Relaxed structures from a DFT study of interstitial Fe in MgF2 (P42/mnm)

They can include metastable forms and reference structures, such as a clean host or a free molecule. Learned potentials proposed many of the starting structures, and made any amorphous part.

A periodic cell (F52FeMg26, charge +4, net moment 2 μB), relaxed in DD-RSH-CAM with forces of up to 0.25 eV/Å left:
79
Lattice="9.2388 0 -3.0447 0 4.6194 -9.1341 4.6194 9.2388 0" pbc="T T T"
F 10.487 13.109 -10.793
F 10.171 8.443 -10.686
Mg 11.541 11.265 -10.696
Mg 6.941 7.213 -10.603
F 8.311 10.036 -10.613
F 7.996 5.369 -10.506
Mg 9.418 4.677 -9.207
F 10.642 6.141 -9.221
F 3.218 7.823 -9.158
F 12.444 12.418 -9.193
Fe 2.315 4.619 -9.131
Mg 6.534 4.584 -9.081
F 1.39 6.113 -9.143
F 5.989 6.325 -9.125
F 7.945 7.846 -9.088
Mg 4.622 9.239 -9.127
Mg 9.315 9.207 -9.08
F 6.025 10.657 -9.096
F 10.618 10.671 -9.117
F 7.854 12.363 -9.11
F 3.311 5.345 -7.927
F 1.319 3.924 -7.832
F 8.095 5.387 -7.84
F 5.703 3.757 -7.608
Mg 6.963 7.111 -7.553
F 10.263 8.373 -7.556
F 5.61 8.461 -7.581
F 3.68 9.989 -7.572
F 8.392 10.037 -7.557
F 12.925 10.089 -7.609
Mg 2.332 7.212 -7.548
Mg 7 11.285 -7.518
Mg 11.544 11.39 -7.544
F 7.87 3.182 -6.151
Mg 9.164 4.647 -6.154
F 5.956 6.087 -6.17
F 3.266 3.15 -6.141
Mg 4.686 4.548 -6.086
F 10.553 6.063 -6.15
F 3.321 7.794 -6.053
F 7.929 7.796 -6.015
Mg 4.672 9.215 -6.031
Mg 9.318 9.212 -6.01
F 5.975 10.692 -6.042
F 10.612 10.678 -6.014
Mg 2.312 2.31 -4.56
Mg 6.938 2.469 -4.621
F 0.93 3.793 -4.631
F 5.557 3.771 -4.556
F 10.091 3.821 -4.608
F 3.677 5.472 -4.644
F 8.219 5.487 -4.609
Mg 11.519 6.749 -4.611
Mg 6.872 6.92 -4.577
F 12.779 10.102 -4.557
Mg 2.371 6.939 -4.543
F 5.567 8.388 -4.477
F 8.313 10.066 -4.489
F 10.386 8.472 -4.325
F 3.268 3.168 -3.079
Mg 4.571 4.645 -3.089
Mg 9.167 4.652 -3.085
F 10.537 6.013 -3.076
F 5.923 6.066 -3.067
Mg 11.947 9.276 -3.084
F 6.038 1.442 -2.972
F 1.357 1.471 -2.98
F 7.864 3.188 -3.047
F 12.494 7.534 -3.04
F 3.287 7.772 -2.95
Mg 9.064 9.183 -2.957
Mg 4.557 9.312 -3.035
F 7.841 7.719 -2.945
Mg 2.244 2.574 -1.602
Mg 6.913 6.649 -1.572
F 5.564 3.871 -1.549
F 3.633 5.399 -1.538
F 3.305 0.7 -1.29
F 5.929 8.515 -1.194

A periodic cell (F52FeMg26, charge +4, net moment 4 μB), relaxed in DD-RSH-CAM:
79
Lattice="9.2388 0 -3.0447 0 4.6194 -9.1341 4.6194 9.2388 0" pbc="T T T"
F 10.488 13.112 -10.791
F 10.165 8.439 -10.681
Mg 11.54 11.267 -10.694
Mg 6.942 7.211 -10.605
F 8.317 10.04 -10.618
F 7.994 5.367 -10.508
Mg 9.441 4.646 -9.221
F 10.644 6.144 -9.224
F 3.208 7.82 -9.152
F 12.441 12.405 -9.187
Fe 2.312 4.618 -9.127
Mg 6.549 4.588 -9.085
F 1.374 6.085 -9.139
F 5.99 6.329 -9.124
F 7.939 7.855 -9.09
Mg 4.621 9.239 -9.127
Mg 9.304 9.216 -9.075
F 6.035 10.659 -9.102
F 10.607 10.673 -9.12
F 7.87 12.394 -9.115
F 3.326 5.368 -7.918
F 8.108 5.384 -7.843
F 1.264 3.841 -7.714
F 5.702 3.763 -7.614
Mg 6.968 7.107 -7.555
F 10.25 8.372 -7.556
F 5.607 8.459 -7.581
F 3.682 9.987 -7.569
F 8.377 10.058 -7.559
F 12.92 10.089 -7.611
Mg 11.54 11.394 -7.55
Mg 2.341 7.235 -7.526
Mg 6.961 11.292 -7.493
F 7.867 3.178 -6.15
Mg 9.171 4.636 -6.155
F 5.965 6.084 -6.169
F 3.278 3.144 -6.133
Mg 4.697 4.545 -6.082
F 10.554 6.057 -6.148
F 3.323 7.801 -6.034
F 7.928 7.802 -6.017
Mg 4.673 9.209 -6.026
Mg 9.312 9.223 -6.011
F 5.972 10.673 -6.016
F 10.615 10.681 -6.015
F 3.681 5.474 -4.65
Mg 2.312 2.31 -4.56
Mg 6.942 2.465 -4.615
F 0.935 3.784 -4.621
F 5.562 3.771 -4.554
F 10.106 3.801 -4.606
F 8.232 5.487 -4.609
Mg 11.514 6.753 -4.61
Mg 6.88 6.924 -4.581
F 12.781 10.097 -4.55
Mg 2.364 6.935 -4.539
F 5.562 8.385 -4.47
F 8.308 10.075 -4.499
F 10.374 8.475 -4.322
F 3.271 3.187 -3.105
Mg 9.178 4.644 -3.09
Mg 4.571 4.651 -3.094
F 10.543 6.004 -3.075
F 5.921 6.059 -3.086
Mg 11.933 9.271 -3.08
F 1.346 1.477 -2.987
F 6.041 1.455 -2.979
F 7.875 3.187 -3.045
F 12.492 7.531 -3.041
F 3.278 7.775 -2.951
Mg 4.546 9.315 -3.038
F 7.838 7.715 -2.941
Mg 9.04 9.213 -2.944
Mg 2.283 2.567 -1.629
F 5.561 3.872 -1.551
Mg 6.902 6.625 -1.594
F 3.636 5.4 -1.539
F 3.359 0.78 -1.406
F 5.916 8.492 -1.202

A periodic cell (F52FeMg26, net moment 4 μB), relaxed in HSE06 with forces of up to 0.14 eV/Å left:
79
Lattice="9.2388 0 -3.0447 0 4.6194 -9.1341 4.6194 9.2388 0" pbc="T T T"
Mg 6.946 6.966 -10.658
F 8.29 10.105 -10.692
F 10.229 12.962 -10.713
F 8.286 5.508 -10.638
F 10.193 8.474 -10.582
Mg 11.54 11.483 -10.637
Fe 2.299 4.61 -9.172
F 10.639 6.027 -9.171
Mg 4.895 4.537 -9.113
Mg 9.219 4.621 -9.116
F 6.081 6.051 -9.119
F 1.173 6.48 -9.114
F 3.275 7.863 -9.13
F 7.857 7.853 -9.137
Mg 4.648 9.261 -9.136
Mg 9.201 9.304 -9.107
F 6.067 10.622 -9.118
F 10.634 10.665 -9.083
F 8.278 12.146 -9.052
F 12.393 12.483 -9.108
F 3.728 5.529 -7.66
F 8.325 5.544 -7.61
Mg 11.521 6.933 -7.627
Mg 6.96 6.97 -7.594
Mg 2.298 7.059 -7.591
F 5.554 8.344 -7.613
F 10.132 8.333 -7.627
F 3.724 10.131 -7.593
F 12.972 10.159 -7.627
Mg 6.948 11.502 -7.573
Mg 11.579 11.536 -7.574
F 5.641 3.763 -7.499
F 8.294 10.073 -7.532
F 5.394 12.778 -7.48
F 3.224 3.23 -6.077
F 7.874 3.197 -6.059
Mg 4.613 4.643 -6.064
Mg 9.214 4.644 -6.098
F 10.609 6.037 -6.123
F 6.002 6.057 -6.093
F 3.251 7.834 -6.072
F 7.858 7.825 -6.057
F 12.369 7.87 -6.124
Mg 4.65 9.228 -6.083
Mg 9.263 9.216 -6.064
F 10.639 10.635 -6.081
F 6.056 10.593 -6.043
Mg 2.307 2.306 -4.555
Mg 6.911 2.32 -4.563
F 0.904 3.713 -4.555
F 5.521 3.714 -4.566
F 10.197 3.832 -4.625
F 3.696 5.54 -4.56
F 8.315 5.531 -4.569
Mg 6.929 6.93 -4.555
Mg 11.519 6.895 -4.593
F 5.529 8.32 -4.56
F 12.893 10.126 -4.591
F 10.145 8.319 -4.548
F 8.344 10.154 -4.546
F 3.242 3.22 -3.058
F 7.852 3.208 -3.058
Mg 9.241 4.604 -3.051
F 6.054 5.965 -3.077
Mg 4.591 9.233 -3.063
Mg 13.632 9.181 -3.054
F 1.405 1.399 -3.011
F 6.019 1.417 -3.032
Mg 4.627 4.627 -3.047
F 10.621 6.003 -3.044
F 12.386 7.754 -3.043
F 7.839 7.85 -3.029
Mg 9.243 9.243 -3.042
F 5.308 8.099 -1.661
F 3.785 0.942 -1.465
Mg 2.302 2.416 -1.535
F 5.542 3.725 -1.524
F 3.706 5.521 -1.533
Mg 6.92 6.895 -1.538

A periodic cell (F52FeMg26, charge -1, net moment 3 μB), relaxed in HSE06 with forces of up to 0.17 eV/Å left:
79
Lattice="9.2388 0 -3.0447 0 4.6194 -9.1341 4.6194 9.2388 0" pbc="T T T"
F 10.39 13.238 -10.795
F 8.342 5.436 -10.652
F 10.235 8.365 -10.679
F 8.182 9.913 -10.733
Mg 11.437 11.604 -10.732
Mg 6.979 6.878 -10.647
F 9.882 11.246 -9.636
Mg 4.714 4.455 -9.168
F 3.259 7.799 -9.18
F 7.979 7.772 -9.187
Mg 9.416 9.353 -9.155
Mg 9.255 4.54 -9.132
F 6.108 5.944 -9.095
F 10.624 5.936 -9.149
F 1.44 5.98 -9.093
Mg 4.662 9.171 -9.126
F 6.048 10.572 -9.131
F 12.477 12.31 -9.129
F 7.756 12.467 -9.098
Mg 4.671 13.801 -9.116
F 11.418 9.922 -8.662
F 5.701 8.249 -7.751
F 3.675 10.266 -7.811
Mg 7.102 6.909 -7.665
F 5.593 3.618 -7.571
F 3.789 5.376 -7.631
F 8.384 5.438 -7.606
Mg 2.358 6.924 -7.579
F 10.03 8.175 -7.561
F 8.373 10.117 -7.601
Mg 6.915 11.461 -7.605
F 5.522 12.865 -7.59
Mg 11.598 11.498 -7.524
F 13.268 10.429 -7.281
F 3.215 3.094 -6.068
Mg 4.635 4.439 -6.081
Mg 9.31 4.566 -6.081
F 6.131 5.912 -6.077
F 10.7 5.96 -6.105
Fe 4.504 7.281 -6.091
F 7.881 7.761 -6.056
Mg 9.259 9.18 -6.094
F 5.917 10.61 -6.104
F 7.826 3.264 -6.028
Mg 4.089 9.686 -6.025
F 10.67 10.585 -6.038
Mg 7.006 2.256 -4.552
F 0.927 3.628 -4.553
F 5.58 3.641 -4.56
F 10.199 3.636 -4.577
F 3.744 5.387 -4.557
F 8.403 5.466 -4.568
Mg 11.588 6.885 -4.589
Mg 2.324 6.953 -4.607
F 10.165 8.3 -4.572
F 8.317 10.075 -4.596
Mg 2.271 2.194 -4.549
Mg 7.072 6.868 -4.499
F 13.028 10.104 -4.536
F 5.716 8.236 -4.398
F 6.013 1.455 -3.087
F 3.258 3.135 -3.059
F 7.931 3.108 -3.054
F 6.061 5.955 -3.053
F 10.612 6.007 -3.119
F 12.475 7.826 -3.101
Mg 9.265 9.274 -3.072
F 1.559 1.269 -2.953
Mg 4.665 4.537 -3.033
Mg 9.272 4.546 -3.046
F 7.98 7.749 -2.961
F 3.234 7.839 -3.006
Mg 4.727 9.139 -2.987
F 3.764 0.849 -1.485
Mg 2.377 2.242 -1.492
F 5.57 3.644 -1.524
F 3.752 5.472 -1.545
Mg 6.987 6.834 -1.494
F 5.577 8.232 -1.475

A periodic cell (F52FeMg26, charge +2, net moment 4 μB), relaxed in HSE06 with forces of up to 0.11 eV/Å left:
79
Lattice="9.2388 0 -3.0447 0 4.6194 -9.1341 4.6194 9.2388 0" pbc="T T T"
F 10.339 13.065 -10.778
F 8.197 5.465 -10.674
Mg 6.982 7.077 -10.587
F 10.234 8.411 -10.647
F 8.329 10.025 -10.636
Mg 11.574 11.351 -10.63
Mg 9.248 4.59 -9.167
F 10.621 6.043 -9.211
F 1.323 6.322 -9.15
F 7.865 12.388 -9.16
F 12.481 12.392 -9.188
Fe 1.746 4.501 -9.116
Mg 4.803 4.613 -9.144
F 6.015 6.101 -9.15
F 3.331 7.79 -9.141
F 7.929 7.813 -9.086
Mg 4.673 9.21 -9.113
Mg 9.308 9.194 -9.099
F 6.051 10.619 -9.114
F 10.595 10.671 -9.113
F 3.56 5.401 -7.726
F 8.313 5.487 -7.666
F 5.57 3.723 -7.62
Mg 6.987 6.927 -7.58
Mg 2.377 7.063 -7.571
F 5.624 8.344 -7.59
F 10.245 8.334 -7.582
F 3.71 9.999 -7.569
F 8.377 10.043 -7.582
F 12.946 10.088 -7.59
Mg 11.589 11.52 -7.62
Mg 6.973 11.321 -7.509
F 5.67 12.844 -7.517
F 7.894 3.207 -6.15
F 3.271 3.113 -6.096
Mg 4.58 4.592 -6.115
Mg 9.23 4.632 -6.139
F 5.966 6.025 -6.138
F 10.584 6.047 -6.112
Mg 9.33 9.197 -6.057
F 10.639 10.666 -6.075
F 3.312 7.758 -6.045
F 7.949 7.766 -6.037
Mg 4.667 9.166 -6.035
F 6.021 10.566 -6.017
Mg 6.945 2.455 -4.657
Mg 2.299 2.279 -4.556
F 0.949 3.716 -4.586
F 5.535 3.735 -4.604
F 10.205 3.803 -4.617
F 3.655 5.453 -4.588
F 8.285 5.45 -4.581
Mg 11.555 6.742 -4.595
Mg 2.325 6.887 -4.567
Mg 6.919 6.869 -4.599
F 8.323 10.072 -4.565
F 12.813 10.1 -4.572
F 5.582 8.306 -4.513
F 10.39 8.448 -4.388
F 3.312 3.131 -3.084
F 7.872 3.165 -3.061
Mg 4.612 4.593 -3.084
Mg 9.244 4.585 -3.065
F 5.997 5.954 -3.108
Mg 12.002 9.29 -3.066
F 1.401 1.405 -2.97
F 6.018 1.415 -3.019
F 10.581 6.009 -3.042
F 12.544 7.54 -3.034
F 7.898 7.689 -3.031
F 3.256 7.75 -2.99
Mg 4.615 9.204 -3.015
Mg 9.059 9.211 -3.028
Mg 2.349 2.465 -1.562
Mg 6.928 6.694 -1.602
F 5.657 8.237 -1.602
F 5.588 3.76 -1.541
F 3.692 5.391 -1.533
F 3.58 0.782 -1.427

A periodic cell (F52FeMg26, net moment 4 μB), relaxed in DD-RSH-CAM with forces of up to 0.12 eV/Å left:
79
Lattice="9.2388 0 -3.0447 0 4.6194 -9.1341 4.6194 9.2388 0" pbc="T T T"
Mg 6.93 6.975 -10.651
F 8.3 10.05 -10.704
F 10.221 12.971 -10.689
F 8.262 5.509 -10.611
F 10.181 8.429 -10.597
Mg 11.552 11.504 -10.649
Fe 2.313 4.619 -9.127
Mg 4.868 4.579 -9.119
Mg 9.221 4.617 -9.115
F 10.634 6.037 -9.14
F 6.088 6.054 -9.117
F 1.073 6.398 -9.138
F 3.202 7.855 -9.127
F 7.844 7.852 -9.126
Mg 4.622 9.24 -9.127
Mg 9.223 9.278 -9.114
F 6.043 10.623 -9.128
F 10.643 10.663 -9.106
F 8.179 12.079 -9.117
F 12.422 12.451 -9.114
F 8.331 5.531 -7.606
F 3.822 5.605 -7.561
Mg 11.539 6.934 -7.613
Mg 2.29 7.022 -7.576
Mg 6.954 6.958 -7.59
F 5.535 8.345 -7.603
F 10.152 8.344 -7.607
F 3.722 10.128 -7.6
F 12.962 10.136 -7.611
Mg 6.948 11.46 -7.575
Mg 11.573 11.53 -7.589
F 5.412 12.867 -7.557
F 5.609 3.744 -7.544
F 8.305 10.05 -7.542
F 3.223 3.203 -6.089
F 7.85 3.206 -6.076
Mg 4.633 4.636 -6.061
Mg 9.223 4.644 -6.097
F 6.049 6.039 -6.07
F 10.625 6.045 -6.105
F 7.857 7.815 -6.06
F 3.22 7.852 -6.06
Mg 4.632 9.23 -6.077
Mg 9.258 9.216 -6.067
F 6.033 10.623 -6.053
F 10.632 10.653 -6.089
Mg 2.312 2.311 -4.56
Mg 6.909 2.329 -4.576
F 0.897 3.719 -4.563
F 5.521 3.724 -4.554
F 10.178 3.809 -4.622
F 3.708 5.53 -4.558
F 8.329 5.516 -4.558
Mg 6.942 6.926 -4.553
Mg 11.527 6.901 -4.574
F 5.534 8.331 -4.562
F 10.151 8.329 -4.559
F 8.346 10.141 -4.556
F 12.874 10.115 -4.619
F 3.211 3.237 -3.067
F 7.839 3.196 -3.059
Mg 9.258 4.582 -3.052
F 6.023 6.008 -3.06
F 3.192 7.821 -3.051
Mg 4.608 9.224 -3.06
F 1.401 1.417 -3.03
F 6.058 1.409 -3.05
Mg 4.612 4.63 -3.044
F 10.637 6.007 -3.038
F 7.847 7.823 -3.026
F 12.394 7.805 -3.048
Mg 9.26 9.242 -3.05
Mg 13.616 9.278 -3.046
F 3.826 0.99 -1.559
F 5.419 8.254 -1.563
Mg 2.295 2.401 -1.547
F 5.521 3.732 -1.521
F 3.708 5.514 -1.518
Mg 6.953 6.839 -1.543

A periodic cell (F52FeMg26, charge -1, net moment 3 μB), relaxed in DD-RSH-CAM with forces of up to 0.11 eV/Å left:
79
Lattice="9.2388 0 -3.0447 0 4.6194 -9.1341 4.6194 9.2388 0" pbc="T T T"
F 10.349 13.219 -10.805
F 8.354 5.428 -10.656
F 10.22 8.385 -10.678
F 8.204 9.934 -10.731
Mg 11.434 11.617 -10.744
Mg 6.979 6.874 -10.644
F 9.903 11.24 -9.649
Mg 4.711 4.448 -9.167
F 7.966 7.745 -9.192
F 3.243 7.798 -9.188
Mg 9.432 9.393 -9.158
Mg 9.26 4.544 -9.133
F 6.132 5.913 -9.114
F 10.622 5.944 -9.145
F 1.444 5.99 -9.093
Mg 4.66 9.165 -9.135
F 6.05 10.576 -9.129
F 12.481 12.302 -9.124
F 7.766 12.443 -9.103
Mg 4.668 13.8 -9.113
F 11.42 9.963 -8.639
F 5.693 8.199 -7.82
F 3.672 10.268 -7.815
Mg 7.098 6.895 -7.679
F 5.599 3.606 -7.566
F 3.823 5.362 -7.62
F 8.389 5.428 -7.601
Mg 2.334 6.936 -7.592
Mg 11.538 6.957 -7.635
F 10.038 8.212 -7.56
F 8.376 10.121 -7.601
Mg 6.91 11.466 -7.608
F 5.523 12.878 -7.593
Mg 11.614 11.503 -7.499
F 13.265 10.399 -7.268
F 3.21 3.089 -6.072
Mg 4.642 4.421 -6.083
Mg 9.308 4.562 -6.079
F 6.122 5.935 -6.073
F 10.697 5.97 -6.109
Fe 4.507 7.284 -6.086
F 7.87 7.758 -6.066
Mg 9.248 9.183 -6.094
F 5.91 10.641 -6.101
F 7.838 3.241 -6.017
Mg 4.053 9.743 -6.025
F 10.677 10.594 -6.029
F 0.925 3.64 -4.55
F 5.579 3.631 -4.565
F 10.192 3.65 -4.572
F 3.785 5.382 -4.573
F 8.408 5.46 -4.573
Mg 11.588 6.885 -4.588
F 10.15 8.308 -4.58
F 8.317 10.076 -4.593
Mg 2.275 2.207 -4.549
Mg 7.006 2.248 -4.54
Mg 7.075 6.86 -4.497
F 13.037 10.098 -4.526
F 5.717 8.189 -4.332
F 6.032 1.441 -3.081
F 3.254 3.138 -3.062
F 10.617 6.018 -3.125
F 12.462 7.828 -3.101
Mg 9.26 9.273 -3.076
F 1.554 1.297 -2.959
F 7.915 3.115 -3.05
Mg 4.673 4.537 -3.04
Mg 9.263 4.554 -3.046
F 6.087 5.931 -3.04
F 7.971 7.742 -2.966
F 3.234 7.821 -2.991
Mg 4.736 9.137 -2.978
F 3.759 0.846 -1.492
Mg 2.378 2.246 -1.498
F 5.559 3.639 -1.537
F 3.759 5.462 -1.55
Mg 6.981 6.831 -1.498
F 5.578 8.246 -1.462

A periodic cell (F52FeMg26, charge +2, net moment 4 μB), relaxed in DD-RSH-CAM with forces of up to 0.11 eV/Å left:
79
Lattice="9.2388 0 -3.0447 0 4.6194 -9.1341 4.6194 9.2388 0" pbc="T T T"
F 10.345 13.088 -10.801
F 8.163 5.441 -10.683
Mg 6.988 7.075 -10.593
F 10.224 8.401 -10.642
F 8.348 10.031 -10.64
Mg 11.597 11.326 -10.621
Mg 9.251 4.586 -9.168
F 10.639 6.047 -9.211
F 7.852 12.403 -9.173
F 12.479 12.382 -9.185
Fe 1.749 4.486 -9.122
Mg 4.818 4.636 -9.146
F 6.038 6.105 -9.145
F 1.413 6.329 -9.136
F 3.335 7.82 -9.135
F 7.924 7.813 -9.095
Mg 4.696 9.21 -9.109
Mg 9.309 9.189 -9.1
F 6.074 10.623 -9.11
F 10.623 10.648 -9.112
F 3.576 5.4 -7.743
F 8.338 5.489 -7.663
F 5.563 3.724 -7.638
Mg 6.999 6.929 -7.582
Mg 2.389 7.079 -7.566
F 5.625 8.34 -7.584
F 10.23 8.326 -7.575
F 3.75 10.007 -7.566
F 8.39 10.052 -7.587
F 12.97 10.085 -7.579
Mg 11.598 11.514 -7.624
F 1.083 3.619 -7.494
Mg 6.983 11.325 -7.499
F 3.278 3.105 -6.085
F 7.881 3.204 -6.143
Mg 4.596 4.585 -6.117
Mg 9.236 4.626 -6.136
F 5.995 6.021 -6.139
F 10.611 6.03 -6.109
Mg 9.324 9.215 -6.066
F 10.65 10.674 -6.084
F 3.302 7.774 -6.04
F 7.94 7.772 -6.036
Mg 4.682 9.167 -6.028
F 6.049 10.562 -6.011
Mg 6.944 2.447 -4.652
F 0.936 3.713 -4.583
F 5.537 3.734 -4.603
F 10.193 3.797 -4.612
F 3.685 5.459 -4.598
F 8.31 5.458 -4.586
Mg 11.572 6.723 -4.594
Mg 2.331 6.885 -4.565
Mg 6.922 6.864 -4.599
F 8.337 10.069 -4.56
F 12.781 10.071 -4.555
Mg 2.299 2.287 -4.547
F 5.573 8.299 -4.512
F 10.395 8.458 -4.35
F 3.298 3.149 -3.079
F 7.867 3.174 -3.064
Mg 4.627 4.593 -3.085
Mg 9.25 4.585 -3.066
F 6.023 5.944 -3.104
Mg 11.933 9.273 -3.061
F 1.421 1.409 -2.957
F 6.031 1.429 -3.02
F 10.613 5.981 -3.036
F 12.495 7.541 -3.028
F 3.247 7.743 -2.987
F 7.889 7.686 -3.035
Mg 4.618 9.193 -3.007
Mg 9.038 9.202 -3.025
Mg 2.356 2.488 -1.555
Mg 6.943 6.686 -1.606
F 5.694 8.241 -1.617
F 5.592 3.759 -1.536
F 3.728 5.4 -1.531
F 3.604 0.782 -1.427
